intermetallic CoPd [Pnma, orthorhombic] by DFT (PBEsol) -> magnetic moment 1.10 μB per atom; vs lab value: CoPd (alloy, Fm-3m): saturation moment per atom = 1.165 μB (magnetic induction)
intermetallic Lu₃Al₇ [Cmmm, orthorhombic] by MACE-MPA-0 (machine-learned potential) (remark: without LO-TO splitting) -> highest zone-center phonon 273 cm⁻¹
Co3Ni [R-3m], +3% biaxial strain in the (0001) plane, other dimensions held by DFT-LDA -> computed band gap 0.00 eV
copper mercury indium telluride CuHgInTe₃ [Cm, monoclinic] by MACE-MPA-0 (machine-learned potential) -> shear modulus (Hill average) 15.35 GPa, Young's modulus (Hill average) 40.87 GPa, Poisson's ratio (Hill average) 0.332, longitudinal speed of sound in a polycrystal 3.096 km/s, transverse speed of sound in a polycrystal 1.554 km/s, elastic Debye temperature 161.5 K
SnWS4 [R3m] by M06-HF -> computed band gap 4.44 eV
intermetallic Hf₉Co₁₁ [I4/m, tetragonal] by HISS (remark: doubtful: the run may have ended in a false, metastable or unconverged electronic or spin state) -> density of states within about 0.4 eV of the Fermi level 0.284 states/eV per atom
intermetallic AlPt₂Cu₅ [C2/m, monoclinic] by EAM (force field) (remark: without LO-TO splitting) -> highest zone-center phonon 300 cm⁻¹
Al₈PAs₅Sb₂ [R3m, rhombohedral], (112̄0) in-plane biaxial strain of +1%, no out-of-plane cell relaxation by PET-OMat-S (machine-learned potential) -> energy relative to the unstrained cell 2.325 meV/atom, mean in-plane stress, positive in tension 1.477 GPa
H₆SeSBr₂ [R3m, rhombohedral] by rev-vdW-DF2 (remark: doubtful) -> electron effective mass 0.54 electron masses
lead strontium tantalum oxide Pb₃SrTa₂O₉ [P3̄m1, trigonal] by MS1 (remark: doubtful) -> hole mass (harmonic mean over directions) 2.538 m_e
ZrNi₂SiGe [I4mm, tetragonal] by PET-OMat-S (machine-learned potential) -> volume 14.3 Å³ per atom
zirconium tungsten carbide Zr₄WC₄ [I4/m, tetragonal] by MS1 -> formation energy -0.67 eV per atom